DFT results

Task: estimate the PBEsol result for ordered Ga0.75Al0.25N (space group R3m) (remark: without LO-TO splitting).
Answer: highest-frequency Γ mode without LO–TO splitting 763 cm-1

Task: estimate the r²SCAN+rVV10 result for TiMoSe2Te2 (space group P-6m2).
Answer: frequency of the lowest Γ-point optical mode (negative values denote imaginary frequencies) 21.80 cm-1

Q: What does r²SCAN give for BiFeB2O6 (space group R-3) (constrained to the YFeB2O6 lattice)?
A: The theoretical VBM–CBM gap is 1.2 eV.

Q: What does r²SCAN+D3(BJ) give for Ba3Ca2Bi2O2 (space group P-4m2)?
A: The theoretical VBM–CBM gap is 0.7 eV.

Task: estimate the PBEsol result for CaZnLaAg (space group P4mm).
Answer: C33 68.97 GPa, C44 29.39 GPa, orientationally averaged unscreened plasma frequency 3.747 eV, ab-plane unscreened plasma frequency 4.234 eV, c-axis Drude plasma frequency 2.506 eV and orientation-averaged ρλ product 14.80 10⁻¹⁶ Ω m²

Task: estimate the r²SCAN result for Y4LaAl5 (space group P4/mmm) (constrained to the Y4ScAl5 lattice).
Answer: average DOS within approximately ±0.2 eV of the Fermi level 0.307 states/eV per atom

Task: estimate the HSE12s+SOC result for ZrZnPb2 (space group P4/mmm) (at 1.5 GPa) (remark: without LO-TO splitting).
Answer: highest-frequency Γ mode without LO–TO splitting 162 cm-1

Task: estimate the PBEsol result for La2PtCuP2 (space group P-6m2).
Answer: formation energy -1.2 eV atom⁻¹

Q: What does HSE06 give for WMo2Se2Te4 (space group P-6m2)?
A: The theoretical lowest direct band-gap energy E_dir is 0.946 eV.

Q: What does PBEsol+DMFT give for Mn2ReFeB4 (space group Pm)?
A: The largest long-lived d-shell local moment in the paramagnetic state is 1.784 μB and the largest instantaneous d-shell magnetic moment is 2.524 μB.

Q: What does SCAN give for MoIr (space group P4/mmm)?
A: The atomic volume is 14 Å³ per atom.
In the lab, MoIr (Pmma) shows a volume of 14.64 Å³/atom (diffraction).

Q: What does PBEsol give for LaSc3N4 (space group P-43m)?
A: The atomic volume is 16 Å³ per atom.

Q: What does PET-MAD-S 1.6 (machine-learned potential) give for ordered LaTe0.5S0.5 (space group P63/mmc)?
A: The formation energy is -2.1 eV atom⁻¹.

Task: estimate the HISS result for Ta3Tl (space group P4/mmm) (at 4.5 GPa).
Answer: average DOS within approximately ±0.2 eV of the Fermi level 0.364 states/eV per atom and ⟨v_F⟩ 4.657 10⁵ m/s

Q: What does SevenNet-0+D3(BJ) (machine-learned potential) give for double perovskite strontium aluminum tantalate (space group Fm-3m)?
A: The atomic volume is 12 Å³ per atom.

Q: What does PBEsol give for TiCrC2 (space group R3m)?
A: The formation energy is -0.5 eV atom⁻¹.

Q: What does HSE06+D3(BJ) give for WTi2S5Te (space group P3m1) (constrained to the WMo2S5Te lattice)?
A: The net magnetic moment μ is 0.1 Bohr magnetons per atom.

Task: estimate the HSE06 result for Mg3IrAu2 (space group P4/mmm).
Answer: formation energy -0.5 eV atom⁻¹

Task: estimate the LDA result for hafnium indium carbide MAX phase (space group P63/mmc) (at 8 GPa).
Answer: atomic volume 16 Å³ per atom

Task: estimate the r²SCAN result for TiPtAuCu (space group I-4m2).
Answer: lattice parameter along the a axis 3.929 Å, unit-cell parameter c 7.663 Å, density 14.14 g cm⁻³ and mean nearest-neighbour distance 2.744 Å

Q: What does SevenNet-l3i5 (machine-learned potential) give for Ru2CdAl3 (space group Cmmm) (remark: doubtful: the cell is unstable against strain in DFT)?
A: The G_VRH is 27.29 GPa, the VRH Young's modulus is 77.16 GPa, the Poisson's ratio (Voigt–Reuss–Hill average) is 0.414, the longitudinal wave velocity of the polycrystalline aggregate is 5.000 km s⁻¹, the v_t (polycrystal) is 1.917 km s⁻¹ and the Debye temperature Θ_D from the average sound velocity is 264.0 K.

Q: What does LAK give for Ba4MgAl (space group P4/mmm) (on the lattice of Ba4MgIn)?
A: The theoretical VBM–CBM gap is 0.0 eV.

Task: estimate the PET-OMat-S (machine-learned potential) result for Y3PdAl3Si2 (space group P-62m) (remark: without LO-TO splitting).
Answer: highest-frequency Γ mode without LO–TO splitting 311 cm-1

Q: What does r²SCAN give for KVTe3 (space group C2221)?
A: The formation energy is -0.6 eV atom⁻¹.

Q: What does r²SCAN-L give for Cs2NbF4 (space group I4/mmm)?
A: The average DOS within approximately ±0.2 eV of the Fermi level is 0.875 states/eV per atom.

Q: What does r²SCAN give for BNbO4 (space group F-43m)?
A: The theoretical VBM–CBM gap is 5.0 eV.

Q: What does PBEsol give for ordered Sr0.75Ca0.25Br2 (space group I4/mmm) (+3% uniaxial strain parallel to [001])?
A: The strain-induced change in total energy is 5.137 meV/atom and the axial stress under uniaxial loading (tensile positive) is 1.707 GPa.

Task: estimate the HSE06 result for Mg2In2O5 (space group R3m).
Answer: atomic volume 13 Å³ per atom

Q: What does LDA (VWN) give for GeSb4Se7 (space group P-3m1) ([1-100], [0001] shear strain component = +1.5%)?
A: The theoretical VBM–CBM gap is 0.0 eV.

Q: What does PBEsol give for Ti2WNi (space group Fm-3m) (+1% uniaxial strain parallel to [001]) (remark: without LO-TO splitting)?
A: The highest-frequency Γ mode without LO–TO splitting is 282 cm-1.

Q: What does PBEsol on HSE06 bands with spin–orbit coupling give for ordered Ga0.5Al0.5N (space group P4/mmm) (ε_biax = -1% in the (100) plane)?
A: The electron mobility (directional average, 300 K) is 1060 cm²/(V s), the average electron mobility μ_e parallel to the strain plane at 300 K is 1116 cm²/(V s), the μ_n (300 K, normal to strain plane) is 950.0 cm²/(V s), the isotropically averaged hole mobility (T = 300 K) is 80.58 cm²/(V s), the ⟨μ_h⟩ in the strained plane (300 K) is 101.1 cm²/(V s) and the μ_h,⊥ (⊥ to strained plane, T = 300 K) is 39.50 cm²/(V s).
When Ga0.5Al0.5N (alloy, P63mc) is measured, the electron mobility is 74 cm²/(V s) (film, 4.4e+18 carriers per cm³, n-type, Si-In co-doped). When Ga0.5Al0.5N (alloy, wurtzite, P63mc) is measured, the hole mobility is 2.7 cm²/(V s) (film, 2.2e+17 carriers per cm³, p-type, Mg-doped, on AlN/sapphire template).

Q: What does BLYP give for Pb2CdSnSe4 (space group R3m) (remark: doubtful: this method may have relaxed the cell to another structure than the given one)?
A: The theoretical lowest direct band-gap energy E_dir is 0.989 eV.